compound	symmetry	case	theory	remark	result	experimental value
HfGeSi2O8	P3, trigonal	+1.6% biaxial strain in the (0001) plane	r2SCAN meta-GGA	-	out-of-plane strain ε⊥ for the (0001) orientation -0.435 %	-
zinc(II) selenide	R3m, rhombohedral	+1.5% biaxial strain in the (0001) plane, other dimensions held	MS2	-	calculated lowest direct band-gap energy E_dir 1.494 eV	unstrained ZnSe (F-43m): band gap 2.6 eV (300 K)
SiSSe	P2_1/c, monoclinic	+1% uniaxial strain along [001]	r2SCAN+D3(BJ)	doubtful	hole eff. mass (directional harmonic avg.) 1.825 m_e	-
MnMg6As2	P-62m, hexagonal	-	r2SCAN meta-GGA	-	net magnetic moment μ 0.5 μB/atom	-
CuCo2Sc4	R-3m, rhombohedral	-	DFT (PBEsol)	-	atomic volume 17 Å3/atom	-
Ir2Ga2Sn	P-3m1	-	DFT (PBEsol)	-	density ρ 12.44 g/cc; average nearest-neighbor distance 2.506 angstrom; unit-cell parameter a 4.390 angstrom; unit-cell edge length c 5.139 angstrom; mean distance between the iridium site and the 11 closest atoms 2.761 angstrom	-
SnLaSbO6	P312, trigonal	-	HSE06 hybrid DFT	-	atomic volume 14 Å3/atom	-
W5CoTa4	P4/mmm, tetragonal	-	DFT (PBEsol)	-	bulk modulus B 264 GPa	-
Pt5Pd4Mn4	I4/m, tetragonal	-	PET-OMat-S (machine-learned potential)	-	elastic stiffness coefficient c44 82.76 GPa; Poisson's ratio νH in the Hill approximation 0.340; longitudinal sound velocity vl (polycrystalline) 4.147 km/s; aggregate shear-wave velocity VS 2.042 km/s; Debye temperature from elastic wave velocities 276.0 K	-
Pb2MgI6	C2/m, monoclinic	-	r2SCAN+rVV10	-	ΔHf -1.1 eV atom⁻¹	-
Mo4Ru3	I4/mmm, tetragonal	-	DFT-LDA	-	DOS within ~0.2 eV of EF 1.270 states/eV per atom	-
RbCs2AsF6	Fm-3m, cubic	+2.4% biaxial strain in the (110) plane	MACE-MPA-0 (machine-learned potential)	-	atomic volume 23 Å3/atom	-
In4AuAg2	C2/m, monoclinic	-	PET-OMat-S (machine-learned potential)	-	ΔHf -0.1 eV atom⁻¹	-
Sn2TaS3Te2Se	Cm, monoclinic	-	rev-vdW-DF2	-	unit-cell parameter a 14.11 angstrom; unit-cell parameter b 3.677 angstrom; unit-cell edge length c 9.392 angstrom; density ρ 5.957 g/cc; average nearest-neighbor distance 2.625 angstrom; lattice parameter β (conventional cell) 103.9 °	-
SnFeMg	P4/nmm, tetragonal	spins parallel	BLYP	-	atomic volume 20 Å3/atom	-
lanthanum diantimonide	P4/nmm, tetragonal	-	PBEsol+SOC	-	DOS within ~0.4 eV of EF 0.704 states/eV per atom	-
TaBa2O4	I4/mmm, tetragonal	-	MACE-MPA-0 (machine-learned potential)	-	arithmetic mean of the Voigt and Reuss shear moduli 43.44 GPa; E_Hill 108.3 GPa; elastic stiffness coefficient c11 166.8 GPa; elastic stiffness coefficient c12 44.72 GPa; elastic stiffness coefficient c13 38.41 GPa; elastic stiffness coefficient c33 92.71 GPa	-
Ga3NAs2	I-4m2, tetragonal	-	DFT (PBEsol)	without LO-TO splitting	highest phonon wavenumber at q = 0 (without LO–TO splitting) 435 cm-1	-
Zn2SrSb2	P-3m1, trigonal	+1.2% uniaxial strain along [1-100]	DFT (PBEsol)	-	atomic volume 27 Å3/atom	unstrained Zn2SrSb2 (P-3m1): volume 27.06 Å³/atom (diffraction)
TlCsSe	P4/nmm, tetragonal	-	AM05	-	calculated band gap 1.0 eV	-
C8H8N18O8	P-1, triclinic	+2% biaxial strain in the (001) plane	DFT-LDA	-	hole eff. mass (directional harmonic avg.) 5.601 m_e	-
L12 GaFe3	-	-1.5% uniaxial strain along [111]	DFT (PBEsol)	-	DOS within ~0.2 eV of EF 0.565 states/eV per atom; average Fermi velocity 2.647 10⁵ m/s; spin polarization near the Fermi level -0.64 %; maximum spin magnetic moment on a single atom 2.291 Bohr magnetons; MAE (positive for easy axis) -0.010 meV per atom; magnetocrystalline anisotropy energy density (positive for an easy axis) -0.134 MJ/m³	unstrained GaFe3 (Fm-3m): ordered moment 1.5 μB (for Fe, 298 K, site A)
Pd4Hf3Si4	Immm, orthorhombic	-	MACE-MPA-0 (machine-learned potential)	-	ΔHf -0.8 eV atom⁻¹	-
Cu3NiCo2	P3m1, trigonal	-	MACE-MPA-0 (machine-learned potential)	-	softest optical mode frequency at q = 0 (negative if unstable) 56.60 cm-1	-